Relaxed structures from a DFT study of Bi on Se's site in As2Se3 (P21/c)

They can include metastable forms and reference structures, such as a clean host or a free molecule. Learned potentials proposed many of the starting structures, and made any amorphous part.

A periodic cell (As24BiSe35, charge +3), relaxed in r2SCAN+rVV10 with forces of up to 0.13 eV/Å left:
60
Lattice="0 9.9959 0 0.1042 0 12.0943 12.9675 0 0.0064" pbc="T T T"
As 12.514 6.698 0.146
As 8.142 6.736 0.173
Se 0.244 8.763 1.194
Se 8.831 8.807 1.157
Se 4.077 8.845 1.378
Se 10.579 1.911 1.462
Se 6.176 2.014 1.499
Se 1.862 2.067 1.479
Se 2.37 5.79 1.702
Se 10.941 5.871 1.826
Se 6.52 5.997 1.849
As 2.017 7.989 2.61
As 10.341 7.991 2.839
As 5.978 8.088 2.884
As 0.273 2.933 3.071
As 9.112 2.907 3.136
As 4.886 3.178 3.199
Se 8.533 0.827 4.205
Se 12.937 0.885 4.274
Se 4.013 1.178 4.266
Se 8.904 7.008 4.556
Se 4.673 7.061 4.621
Se 1.859 4.123 4.658
Se 10.608 3.731 4.873
Se 6.495 3.837 4.86
Bi 12.913 6.246 4.977
As 11.355 1.719 5.945
As 7.055 1.768 5.917
As 2.626 2.057 6.037
As 10.289 8.264 6.143
As 1.722 8.149 6.168
As 6.07 8.315 6.217
Se 2.531 6.153 7.232
Se 6.65 6.212 7.236
Se 11.167 6.186 7.18
Se 8.468 2.949 7.531
Se 12.724 3.006 7.522
Se 4.157 3.104 7.553
Se 0.284 9.104 7.887
Se 4.526 9.155 7.887
Se 8.933 9.027 7.956
As 8.215 6.906 8.921
As 4.076 7.024 8.886
As 12.771 7.028 8.962
As 11.354 1.942 9.253
As 7.063 1.955 9.256
As 2.695 2.064 9.263
Se 6.533 4.082 10.268
Se 10.794 4.059 10.255
Se 2.108 4.164 10.275
Se 11.244 7.928 10.615
Se 2.538 8.01 10.561
Se 6.882 7.987 10.647
Se 8.642 1.141 10.904
Se 12.968 1.171 10.886
Se 4.262 1.256 10.922
As 0.562 3.245 11.923
As 9.282 3.188 11.96
As 4.96 3.288 11.958
As 3.932 6.777 12.095

A periodic cell (As24BiSe35, atomic moments summing to 0.7 μB), relaxed in r2SCAN+rVV10 with forces of up to 0.14 eV/Å left:
60
Lattice="0 9.9959 0 0.1042 0 12.0943 12.9675 0 0.0064" pbc="T T T"
As 8.161 6.744 0.14
As 12.443 6.739 0.118
As 3.907 6.806 0.099
Se 0.091 8.795 1.124
Se 4.561 8.85 1.143
Se 8.838 8.793 1.171
Se 1.918 2.038 1.491
Se 10.539 1.977 1.48
Se 6.202 2.078 1.496
Se 10.913 5.853 1.831
Se 2.357 5.957 1.782
Se 6.634 5.93 1.866
As 1.699 8.031 2.772
As 10.379 7.966 2.87
As 6.065 8.059 2.855
As 0.436 3.003 3.169
As 9.119 2.984 3.19
As 4.826 3.126 3.212
Se 8.518 0.878 4.204
Se 12.906 0.876 4.227
Se 4.171 1.01 4.195
Bi 0.077 6.639 4.566
Se 8.952 6.982 4.584
Se 4.61 7.093 4.562
Se 1.926 3.92 4.848
Se 10.675 3.739 4.888
Se 6.421 3.847 4.876
As 11.374 1.694 5.931
As 2.701 1.837 5.936
As 7.029 1.778 5.917
As 1.671 8.244 6.237
As 10.372 8.171 6.203
As 6.044 8.278 6.164
Se 6.682 6.216 7.208
Se 10.997 6.113 7.276
Se 2.441 6.231 7.251
Se 12.76 2.941 7.528
Se 4.12 3.031 7.525
Se 8.454 2.961 7.529
Se 4.58 9.14 7.903
Se 8.879 9.072 7.911
Se 0.145 9.067 7.957
As 12.564 6.942 8.937
As 4.032 7.027 8.909
As 8.253 6.954 8.893
As 2.719 2 9.247
As 7.026 1.974 9.246
As 11.376 1.927 9.268
Se 6.484 4.102 10.248
Se 10.776 4.048 10.253
Se 2.127 4.11 10.253
Se 11.115 7.934 10.626
Se 2.581 8.003 10.607
Se 6.876 7.986 10.616
Se 4.287 1.234 10.928
Se 8.576 1.173 10.929
Se 12.968 1.191 10.93
As 9.255 3.219 11.968
As 0.624 3.254 11.969
As 4.933 3.298 11.954

A periodic cell (As24BiSe35, charge +2, atomic moments summing to 0.6 μB), relaxed in r2SCAN+rVV10:
60
Lattice="0 9.9959 0 0.1042 0 12.0943 12.9675 0 0.0064" pbc="T T T"
As 12.446 6.672 0.128
As 3.889 6.81 0.053
As 8.152 6.733 0.16
Se 0.156 8.698 1.222
Se 8.855 8.789 1.169
Se 4.244 8.831 1.322
Se 10.576 1.917 1.471
Se 1.861 2.025 1.461
Se 6.181 2.046 1.502
Se 2.352 5.752 1.654
Se 10.87 5.839 1.819
Se 6.568 5.974 1.854
As 1.784 7.791 2.731
As 10.335 7.949 2.877
As 5.995 8.084 2.87
As 9.13 2.947 3.148
As 0.318 2.956 3.06
As 4.911 3.235 3.192
Se 8.551 0.861 4.212
Se 3.997 1.223 4.236
Se 12.981 0.916 4.283
Se 1.959 4.171 4.572
Se 8.889 6.99 4.59
Se 4.642 7.062 4.604
Bi 0.137 6.36 4.79
Se 10.656 3.766 4.857
Se 6.52 3.872 4.859
As 7.058 1.792 5.908
As 11.38 1.751 5.934
As 2.621 2.12 6.007
As 1.784 8.155 6.239
As 10.297 8.231 6.177
As 6.043 8.288 6.206
Se 6.655 6.212 7.249
Se 11.056 6.162 7.215
Se 2.55 6.138 7.272
Se 8.477 2.965 7.524
Se 12.726 3.033 7.532
Se 4.139 3.141 7.561
Se 0.259 9.057 7.911
Se 4.531 9.147 7.901
Se 8.884 9.059 7.937
As 8.227 6.935 8.923
As 4.101 7.022 8.931
As 12.642 6.962 8.926
As 7.062 1.973 9.245
As 11.359 1.939 9.252
As 2.697 2.058 9.252
Se 2.086 4.141 10.279
Se 6.529 4.092 10.269
Se 10.781 4.051 10.257
Se 11.18 7.921 10.621
Se 2.563 7.992 10.585
Se 6.879 7.997 10.646
Se 4.269 1.247 10.91
Se 8.624 1.151 10.907
Se 12.967 1.155 10.881
As 0.556 3.226 11.933
As 9.282 3.19 11.972
As 4.947 3.291 11.952

A periodic cell (As24BiSe35, charge +3), relaxed in r2SCAN+rVV10 with forces of up to 0.11 eV/Å left:
60
Lattice="0 9.9959 0 0.1042 0 12.0943 12.9675 0 0.0064" pbc="T T T"
As 3.862 6.74 0.003
As 8.188 6.731 0.168
As 12.604 6.741 0.177
Se 8.848 8.817 1.143
Se 0.319 8.813 1.227
Se 4.236 8.837 1.296
Se 10.569 1.929 1.468
Se 6.171 2.029 1.503
Se 1.866 2.102 1.479
Se 2.423 5.867 1.782
Se 11.015 5.927 1.849
Se 6.59 5.965 1.851
As 2.155 8.124 2.603
As 10.367 8.047 2.837
As 6.065 8.062 2.884
As 0.273 2.947 3.075
As 9.097 2.92 3.139
As 4.873 3.18 3.203
Se 8.528 0.836 4.208
Se 12.913 0.897 4.27
Se 4.008 1.171 4.262
Se 8.962 7.027 4.568
Se 4.71 7.055 4.6
Se 1.859 4.101 4.667
Se 10.583 3.734 4.892
Se 6.479 3.833 4.872
Bi 12.885 6.188 4.976
As 7.048 1.765 5.924
As 11.344 1.72 5.953
As 2.616 2.038 6.04
As 1.716 8.135 6.13
As 6.087 8.312 6.214
As 10.339 8.282 6.17
Se 2.526 6.142 7.208
Se 6.678 6.208 7.227
Se 11.187 6.191 7.211
Se 8.458 2.944 7.543
Se 12.715 3.006 7.53
Se 4.142 3.097 7.555
Se 0.322 9.106 7.878
Se 4.537 9.146 7.883
Se 8.955 9.026 7.971
As 8.234 6.903 8.919
As 4.081 7.008 8.861
As 12.827 7.034 8.972
As 11.347 1.948 9.268
As 7.049 1.957 9.268
As 2.677 2.077 9.271
Se 6.52 4.09 10.266
Se 10.784 4.069 10.258
Se 2.101 4.185 10.278
Se 11.313 7.938 10.635
Se 2.571 7.997 10.566
Se 6.895 7.963 10.653
Se 8.63 1.146 10.915
Se 12.96 1.179 10.902
Se 4.242 1.264 10.927
As 0.552 3.265 11.921
As 9.273 3.199 11.962
As 4.953 3.296 11.959

A periodic cell (As24BiSe35, charge +3), relaxed in r2SCAN+rVV10 with forces of up to 0.13 eV/Å left:
60
Lattice="0 9.9959 0 0.1042 0 12.0943 12.9675 0 0.0064" pbc="T T T"
As 3.822 6.805 0.007
As 12.479 6.676 0.124
As 8.139 6.745 0.182
Se 0.223 8.737 1.169
Se 8.849 8.812 1.158
Se 3.991 8.846 1.442
Se 10.588 1.913 1.464
Se 6.177 2.016 1.5
Se 1.854 2.058 1.476
Se 2.35 5.737 1.644
Se 10.925 5.831 1.813
Se 6.495 6.016 1.842
As 1.94 7.889 2.608
As 10.35 7.954 2.83
As 5.947 8.105 2.882
As 0.265 2.934 3.066
As 9.123 2.912 3.139
As 4.892 3.187 3.198
Se 8.539 0.833 4.208
Se 12.945 0.893 4.278
Se 4.007 1.197 4.271
Se 8.893 7.005 4.547
Se 1.862 4.14 4.645
Se 4.67 7.065 4.633
Se 10.627 3.74 4.866
Se 6.503 3.841 4.858
Bi 12.975 6.293 4.977
As 11.358 1.727 5.947
As 7.059 1.771 5.917
As 2.625 2.078 6.041
As 10.291 8.266 6.116
As 1.767 8.164 6.209
As 6.082 8.309 6.22
Se 6.659 6.209 7.244
Se 11.176 6.193 7.158
Se 2.558 6.155 7.256
Se 8.474 2.95 7.532
Se 12.726 3.019 7.523
Se 4.161 3.107 7.562
Se 8.939 9.017 7.939
Se 0.293 9.109 7.9
Se 4.552 9.156 7.899
As 8.224 6.909 8.929
As 4.105 7.026 8.907
As 12.757 7.029 8.954
As 11.354 1.949 9.249
As 7.068 1.956 9.255
As 2.694 2.057 9.267
Se 6.538 4.079 10.275
Se 10.792 4.064 10.252
Se 2.108 4.159 10.272
Se 11.221 7.928 10.602
Se 2.544 8.019 10.554
Se 6.893 8.001 10.652
Se 8.649 1.145 10.902
Se 12.964 1.169 10.882
Se 4.262 1.252 10.931
As 0.561 3.24 11.921
As 9.288 3.188 11.962
As 4.96 3.289 11.961

A periodic cell (As24BiSe35, charge +1), relaxed in r2SCAN+rVV10 with forces of up to 0.10 eV/Å left:
60
Lattice="0 9.9959 0 0.1042 0 12.0943 12.9675 0 0.0064" pbc="T T T"
As 3.988 6.83 0.097
As 8.214 6.743 0.156
As 12.5 6.718 0.15
Se 0.172 8.743 1.209
Se 8.915 8.796 1.189
Se 4.537 8.878 1.193
Se 1.843 2.052 1.449
Se 10.527 1.957 1.49
Se 6.151 2.078 1.502
Se 2.433 5.882 1.728
Se 10.946 5.83 1.846
Se 6.673 5.96 1.871
As 1.797 7.902 2.811
As 10.395 7.933 2.891
As 6.101 8.088 2.862
As 0.332 2.982 3.082
As 9.093 2.967 3.186
As 4.85 3.233 3.194
Se 8.486 0.86 4.194
Se 3.961 1.2 4.207
Se 12.941 0.913 4.253
Se 1.982 4.142 4.573
Se 8.962 6.952 4.597
Se 4.681 7.091 4.58
Bi 0.22 6.43 4.659
Se 10.626 3.733 4.902
Se 6.435 3.849 4.897
As 6.992 1.748 5.905
As 11.334 1.688 5.925
As 2.591 2.064 5.998
As 10.383 8.143 6.211
As 6.106 8.253 6.201
As 1.774 8.159 6.26
Se 6.744 6.187 7.241
Se 2.551 6.142 7.271
Se 11.016 6.096 7.291
Se 8.418 2.89 7.543
Se 12.677 2.941 7.541
Se 4.11 3.06 7.564
Se 0.234 8.998 7.932
Se 4.611 9.106 7.919
Se 8.939 9.051 7.927
As 8.312 6.936 8.925
As 12.617 6.897 8.94
As 4.11 6.99 8.938
As 6.999 1.917 9.274
As 11.309 1.883 9.27
As 2.65 2 9.258
Se 10.722 4.014 10.241
Se 2.053 4.112 10.24
Se 6.462 4.059 10.251
Se 11.202 7.915 10.639
Se 2.634 7.981 10.606
Se 6.942 7.996 10.63
Se 12.915 1.15 10.924
Se 4.213 1.225 10.932
Se 8.56 1.133 10.958
As 0.531 3.244 11.919
As 4.89 3.291 11.947
As 9.226 3.199 11.975

A periodic cell (As48BiSe71, charge -1), relaxed in r2SCAN+rVV10:
120
Lattice="0.1042 9.9959 12.0943 -0.1042 9.9959 -12.0943 -12.9675 9.9959 -0.0064" pbc="T T T"
Se -2.533 12.013 -10.604
Se -6.43 15.894 -10.246
As -11.344 18.016 -9.237
As -3.96 13.004 -8.885
Se -4.549 10.886 -7.891
Se -0.195 10.906 -7.882
Se -12.755 17.011 -7.518
Se -8.402 17.01 -7.518
Se -6.692 13.797 -7.205
Se -2.411 13.76 -7.182
As -6.054 11.736 -6.163
As -1.708 11.702 -6.16
As -10.344 21.713 -6.17
As -2.73 8.231 -5.919
As -11.351 18.236 -5.919
As -6.999 18.241 -5.921
Se -2.06 6.179 -4.883
Se -10.703 16.184 -4.87
Se -6.353 16.198 -4.864
Se -2.091 16.161 -4.781
Se -0.322 12.948 -4.562
Se -8.97 12.969 -4.563
Se -4.65 12.956 -4.56
Se -8.956 22.962 -4.574
Se -4.233 9.075 -4.194
Se -12.878 19.081 -4.21
Se -8.533 19.082 -4.213
Se -4.227 19.119 -4.188
As -4.834 6.959 -3.2
As -0.506 6.971 -3.207
As -9.117 16.968 -3.211
As -4.792 17.021 -3.191
As -0.511 16.983 -3.124
As -10.38 11.964 -2.833
As -6.063 11.964 -2.83
As -1.734 11.962 -2.833
As -6.028 21.941 -2.842
As -10.353 21.958 -2.848
Se -10.947 24.076 -1.851
Se -2.31 4.086 -1.839
Se -10.95 14.092 -1.842
Se -6.642 14.089 -1.843
Se -2.322 14.082 -1.838
Se -6.228 7.971 -1.48
Se -1.937 7.982 -1.509
Se -10.517 17.976 -1.493
Se -6.231 17.991 -1.452
Se -1.937 17.973 -1.405
Se -8.812 11.196 -1.153
Se -4.497 11.182 -1.156
Se -0.159 11.192 -1.168
Se -8.785 21.182 -1.17
Se -4.458 21.176 -1.163
Se -0.138 1.211 -1.138
As -3.826 3.243 -0.118
As -3.833 13.236 -0.118
As -12.46 13.269 -0.107
As -8.16 13.258 -0.122
As -12.457 23.236 -0.129
As -8.132 23.238 -0.13
As -4.803 6.774 0.134
As -0.517 6.765 0.085
As -4.863 16.739 0.141
As -9.104 16.755 0.101
As -9.132 26.751 0.144
As -0.521 16.742 0.163
Se -12.851 18.81 1.096
Se -8.472 8.805 1.19
Se -4.173 8.806 1.179
Se -8.453 18.802 1.151
Se -4.195 18.783 1.199
Se -12.82 28.788 1.194
Se -11.076 12.05 1.51
Se -6.763 12.033 1.483
Se -2.43 12.009 1.479
Se -11.067 21.995 1.47
Se -6.745 22.013 1.485
Se -2.022 5.889 1.815
Se -10.662 15.941 1.801
Se -6.367 15.895 1.874
Se -2.024 15.889 1.885
Se -10.65 25.897 1.859
As -6.885 8.018 2.849
As -11.328 18.009 2.809
As -2.505 8.013 2.863
As -6.951 18.018 2.866
As -2.625 18.008 2.866
As -8.162 13.03 3.22
As -3.83 13.011 3.212
As -12.493 13.065 3.237
As -12.474 22.995 3.201
As -8.156 23.02 3.211
Se -8.731 10.899 4.203
Se -4.416 10.892 4.203
Se -0.086 10.875 4.211
Se -8.747 20.897 4.198
Bi -0.014 6.666 4.588
Se -3.956 7.035 4.573
Se -8.394 17.043 4.588
Se -4.03 16.995 4.586
Se -10.956 13.825 4.932
Se -6.579 13.795 4.886
Se -2.252 13.775 4.885
Se -10.913 23.782 4.876
As -5.923 11.738 5.929
As -1.601 11.719 5.932
As -10.259 21.724 5.927
As -2.5 8.204 6.156
As -6.965 18.246 6.182
As -11.367 18.261 6.22
Se -6.305 16.188 7.218
Se -10.63 16.258 7.265
Se -4.523 12.969 7.529
Se -0.21 12.96 7.533
Se -12.827 19.107 8
Se -8.405 19.095 7.95
As -9.007 16.979 8.924
As -1.608 11.957 9.273
Se -6.507 14.072 10.246
Se -10.431 17.976 10.647

A periodic cell (As48BiSe71, charge +1), relaxed in r2SCAN+rVV10:
120
Lattice="0.1042 9.9959 12.0943 -0.1042 9.9959 -12.0943 -12.9675 9.9959 -0.0064" pbc="T T T"
Se -2.527 11.982 -10.644
Se -6.427 15.938 -10.239
As -11.362 18.056 -9.248
As -3.962 12.979 -8.932
Se -4.526 10.877 -7.903
Se -0.115 10.956 -7.864
Se -12.761 17.051 -7.521
Se -8.431 17.067 -7.531
Se -6.661 13.804 -7.236
Se -2.414 13.77 -7.229
As -1.703 11.745 -6.169
As -6.032 11.751 -6.179
As -10.469 22.097 -6.104
As -2.715 8.254 -5.924
As -11.364 18.295 -5.934
As -7.024 18.282 -5.939
Se -2.06 6.204 -4.878
Se -10.69 16.241 -4.914
Se -6.382 16.225 -4.888
Se -2.137 16.146 -4.816
Se -8.936 12.972 -4.592
Se -4.627 12.97 -4.574
Se -0.366 13.034 -4.565
Se -4.216 9.114 -4.197
Se -12.877 19.113 -4.202
Se -8.534 19.144 -4.237
Se -4.197 19.099 -4.207
As -9.116 17.024 -3.252
As -4.797 7.002 -3.19
As -0.489 6.99 -3.212
As -0.517 16.927 -3.166
As -4.817 16.987 -3.205
As -10.345 11.963 -2.873
As -6.034 21.991 -2.858
As -6.03 11.968 -2.841
As -1.714 11.968 -2.811
As -10.399 22.06 -2.831
Se -2.306 4.08 -1.884
Se -10.939 14.091 -1.907
Se -6.606 14.093 -1.856
Se -2.291 14.088 -1.821
Se -10.987 24.15 -1.796
Se -6.188 8.023 -1.455
Se -1.892 7.997 -1.48
Se -10.509 18.009 -1.519
Se -6.195 18.032 -1.486
Se -1.9 17.96 -1.455
Se -0.148 1.186 -1.207
Se -8.793 11.203 -1.17
Se -4.453 11.191 -1.167
Se -0.109 11.192 -1.169
Se -8.806 21.238 -1.213
Se -4.48 21.186 -1.187
As -3.806 3.247 -0.154
As -12.479 13.259 -0.217
As -8.141 13.267 -0.15
As -3.806 13.239 -0.108
As -12.468 23.239 -0.088
As -8.129 23.275 -0.138
As -9.026 16.797 0.006
As -0.505 6.748 0.1
As -4.807 6.765 0.131
As -4.809 16.776 0.11
As -0.496 16.745 0.155
As -9.14 26.787 0.157
Se -8.499 18.821 1.15
Se -4.103 8.811 1.178
Se -8.481 8.854 1.191
Se -12.801 18.732 1.219
Se -4.151 18.816 1.169
Se -12.828 28.809 1.165
Se -11.098 12.038 1.423
Se -6.765 12.05 1.494
Se -2.403 11.998 1.475
Se -11.038 22.002 1.471
Se -6.747 22.024 1.452
Se -10.568 15.818 1.644
Se -2.051 5.847 1.799
Se -6.338 15.935 1.82
Se -2.014 15.905 1.871
Se -10.651 25.934 1.872
As -6.91 8.063 2.847
As -11.164 17.823 2.776
As -6.915 18.052 2.822
As -2.605 7.945 2.859
As -2.597 18.028 2.854
As -12.6 13.008 3.044
As -3.796 13.024 3.196
As -8.073 13.216 3.172
As -12.454 22.984 3.2
As -8.143 23.028 3.193
Se -4.426 10.913 4.189
Se -0.072 10.867 4.203
Se -8.976 11.208 4.216
Se -8.716 20.901 4.176
Se -10.942 14.152 4.548
Se -4.041 6.972 4.576
Bi -12.765 16.376 4.633
Se -8.309 17.036 4.563
Se -4.011 17.021 4.575
Se -2.228 13.78 4.874
Se -6.5 13.869 4.872
Se -10.895 23.781 4.871
As -1.586 11.721 5.913
As -5.919 11.788 5.903
As -10.23 21.727 5.906
As -2.633 8.194 6.175
As -11.231 18.143 6.224
As -6.922 18.265 6.181
Se -6.275 16.216 7.241
Se -10.486 16.136 7.288
Se -4.511 12.984 7.512
Se -0.194 12.954 7.508
Se -8.854 13.121 7.548
Se -12.763 19.012 7.909
Se -8.429 19.098 7.914
As -8.923 16.995 8.959
As -1.616 11.952 9.218
Se -6.495 14.115 10.244
Se -10.421 17.986 10.624

A periodic cell (As48BiSe71, charge +3), relaxed in r2SCAN+rVV10:
120
Lattice="0.1042 9.9959 12.0943 -0.1042 9.9959 -12.0943 -12.9675 9.9959 -0.0064" pbc="T T T"
Se -2.572 11.965 -10.631
Se -6.435 15.933 -10.204
As -11.389 18.059 -9.238
As -4.039 12.948 -8.945
Se -4.57 10.86 -7.877
Se -0.208 10.908 -7.849
Se -12.801 17.055 -7.519
Se -8.47 17.08 -7.53
Se -2.513 13.738 -7.202
Se -6.722 13.776 -7.241
As -6.077 11.745 -6.155
As -1.764 11.714 -6.143
As -10.474 22.018 -6.074
As -2.766 8.269 -5.907
As -11.405 18.301 -5.94
As -7.072 18.297 -5.946
Se -2.111 6.214 -4.864
Se -10.726 16.23 -4.942
Se -6.442 16.215 -4.913
Se -1.923 16.191 -4.864
Se -8.984 12.97 -4.575
Se -4.676 12.976 -4.559
Se -0.401 13.013 -4.564
Se -8.983 23.084 -4.54
Se -4.256 9.114 -4.163
Se -4.165 19.038 -4.159
Se -12.905 19.11 -4.197
Se -8.565 19.132 -4.222
As -9.148 16.984 -3.296
As -4.803 6.994 -3.151
As -0.509 6.98 -3.221
As -4.909 16.92 -3.211
As -0.316 17.031 -3.09
As -6.065 21.987 -2.852
As -10.391 11.986 -2.841
As -6.07 11.975 -2.818
As -1.777 11.987 -2.801
As -10.438 22.05 -2.815
Se -2.341 4.091 -1.865
Se -10.993 14.115 -1.876
Se -6.643 14.104 -1.837
Se -2.318 14.115 -1.819
Se -10.997 24.146 -1.782
Se -10.572 17.999 -1.555
Se -1.861 17.948 -1.478
Se -6.234 18.005 -1.483
Se -6.205 8.004 -1.418
Se -1.863 7.985 -1.436
Se -0.196 1.196 -1.188
Se -4.482 11.211 -1.15
Se -0.16 11.207 -1.174
Se -8.842 21.225 -1.197
Se -4.504 21.178 -1.19
Se -8.843 11.226 -1.135
As -12.54 13.267 -0.195
As -3.842 3.239 -0.149
As -8.177 13.283 -0.126
As -3.836 13.26 -0.1
As -9.15 16.756 -0.052
As -12.511 23.249 -0.09
As -8.153 23.254 -0.118
As -0.413 6.775 0.105
As -4.834 16.777 0.136
As -4.824 6.748 0.163
As -0.508 16.72 0.191
As -9.159 26.767 0.182
Se -8.496 8.846 1.192
Se -4.127 8.817 1.178
Se -12.646 18.82 1.168
Se -4.178 18.829 1.159
Se -12.854 28.802 1.169
Se -8.845 18.804 1.346
Se -2.428 12.018 1.48
Se -11.16 12.056 1.459
Se -6.805 12.072 1.517
Se -11.082 22.022 1.481
Se -6.784 21.956 1.454
Se -10.591 15.793 1.686
Se -6.432 15.96 1.806
Se -1.925 5.94 1.853
Se -2.072 15.908 1.874
Se -10.679 25.932 1.89
As -10.897 18.003 2.604
As -2.586 8.049 2.843
As -6.932 8.068 2.855
As -6.954 18.024 2.893
As -2.631 18.038 2.859
As -12.709 12.96 3.071
As -3.825 13.032 3.207
As -8.113 13.203 3.215
As -12.495 23.002 3.216
As -8.193 22.965 3.189
Se -4.442 10.914 4.194
Se -0.111 10.887 4.217
Se -9.007 11.177 4.219
Se -8.754 20.855 4.222
Se -3.978 7.018 4.574
Se -8.271 16.997 4.627
Se -4.071 17.043 4.574
Se -11.11 14.084 4.661
Se -2.264 13.805 4.882
Se -6.538 13.855 4.907
Se -10.903 23.779 4.869
Bi -0.08 6.158 5.017
As -5.934 11.773 5.917
As -1.62 11.754 5.926
As -10.295 21.732 5.933
As -2.633 8.288 6.171
As -11.279 18.115 6.171
As -6.902 18.282 6.248
Se -10.5 16.136 7.285
Se -6.284 16.213 7.279
Se -4.538 12.98 7.524
Se -0.223 12.98 7.522
Se -12.679 19.093 7.908
Se -8.471 19.113 7.921
As -8.941 17.016 8.971
As -1.65 11.971 9.225
Se -6.526 14.101 10.266
Se -10.432 18.002 10.648

A periodic cell (As48BiSe71, atomic moments summing to 0.7 μB), relaxed in r2SCAN+rVV10:
120
Lattice="0.1042 9.9959 12.0943 -0.1042 9.9959 -12.0943 -12.9675 9.9959 -0.0064" pbc="T T T"
Se -2.548 11.987 -10.63
Se -6.435 15.898 -10.247
As -11.354 18.015 -9.254
As -3.97 12.986 -8.91
Se -4.546 10.872 -7.903
Se -0.195 10.886 -7.895
Se -12.763 17.008 -7.531
Se -8.424 17.015 -7.532
Se -6.695 13.788 -7.226
Se -2.412 13.757 -7.216
As -6.051 11.734 -6.179
As -1.716 11.713 -6.177
As -10.377 21.784 -6.167
As -2.731 8.227 -5.927
As -11.372 18.239 -5.932
As -7.027 18.24 -5.934
Se -2.066 6.174 -4.891
Se -10.7 16.19 -4.897
Se -6.37 16.189 -4.886
Se -2.107 16.15 -4.81
Se -8.97 12.963 -4.581
Se -4.652 12.955 -4.573
Se -0.338 12.966 -4.579
Se -8.975 22.998 -4.578
Se -4.232 9.077 -4.201
Se -12.887 19.078 -4.21
Se -8.543 19.091 -4.225
Se -4.224 19.09 -4.191
As -4.821 6.957 -3.211
As -0.501 6.956 -3.22
As -9.122 16.97 -3.232
As -4.809 16.968 -3.203
As -0.513 16.955 -3.151
As -10.377 11.952 -2.855
As -10.382 21.977 -2.855
As -6.059 21.96 -2.859
As -6.064 11.959 -2.843
As -1.736 11.955 -2.844
Se -2.316 4.077 -1.861
Se -10.957 14.078 -1.87
Se -6.636 14.086 -1.857
Se -2.316 14.075 -1.846
Se -10.967 24.09 -1.849
Se -6.213 7.976 -1.477
Se -1.923 7.966 -1.509
Se -10.518 17.966 -1.505
Se -6.221 17.979 -1.478
Se -1.93 17.948 -1.432
Se -0.154 1.191 -1.172
Se -8.811 11.187 -1.172
Se -4.49 11.178 -1.173
Se -0.158 11.179 -1.182
Se -8.806 21.191 -1.194
Se -4.497 21.171 -1.184
As -3.829 3.228 -0.144
As -12.468 13.245 -0.146
As -8.156 13.246 -0.141
As -3.831 13.228 -0.128
As -12.467 23.221 -0.132
As -8.147 23.238 -0.14
As -4.818 6.745 0.122
As -0.522 6.748 0.09
As -4.844 16.734 0.129
As -9.081 16.752 0.072
As -9.145 26.744 0.135
As -0.519 16.723 0.154
Se -12.844 18.781 1.121
Se -8.448 18.799 1.125
Se -8.483 8.802 1.177
Se -4.147 8.794 1.161
Se -4.175 18.782 1.173
Se -12.826 28.778 1.17
Se -11.081 12.01 1.464
Se -6.768 12.022 1.474
Se -2.435 11.996 1.47
Se -11.07 21.983 1.461
Se -6.76 22.008 1.466
Se -2.046 5.857 1.805
Se -10.634 15.893 1.764
Se -6.355 15.894 1.853
Se -2.027 15.877 1.874
Se -10.657 25.89 1.853
As -6.908 8.024 2.842
As -2.583 7.975 2.837
As -11.236 17.978 2.761
As -6.928 18.023 2.838
As -2.613 18.004 2.851
As -12.516 13.004 3.167
As -3.836 13.007 3.199
As -8.163 13.05 3.194
As -12.481 22.981 3.19
As -8.168 23.012 3.197
Se -8.783 10.939 4.196
Se -4.433 10.889 4.191
Se -0.097 10.862 4.2
Se -8.742 20.883 4.182
Se -4.008 6.996 4.57
Bi -12.895 16.659 4.573
Se -8.367 17.043 4.564
Se -4.027 16.997 4.571
Se -10.963 13.848 4.831
Se -6.585 13.806 4.866
Se -2.259 13.768 4.871
Se -10.923 23.776 4.863
As -1.608 11.716 5.917
As -5.938 11.751 5.91
As -10.254 21.724 5.907
As -2.612 8.2 6.188
As -6.954 18.244 6.176
As -11.32 18.268 6.241
Se -10.589 16.231 7.242
Se -6.295 16.187 7.212
Se -0.216 12.947 7.519
Se -4.538 12.968 7.514
Se -8.407 19.1 7.938
Se -12.827 19.085 7.981
As -8.983 16.978 8.913
As -1.626 11.947 9.249
Se -6.525 14.086 10.236
Se -10.429 17.967 10.624
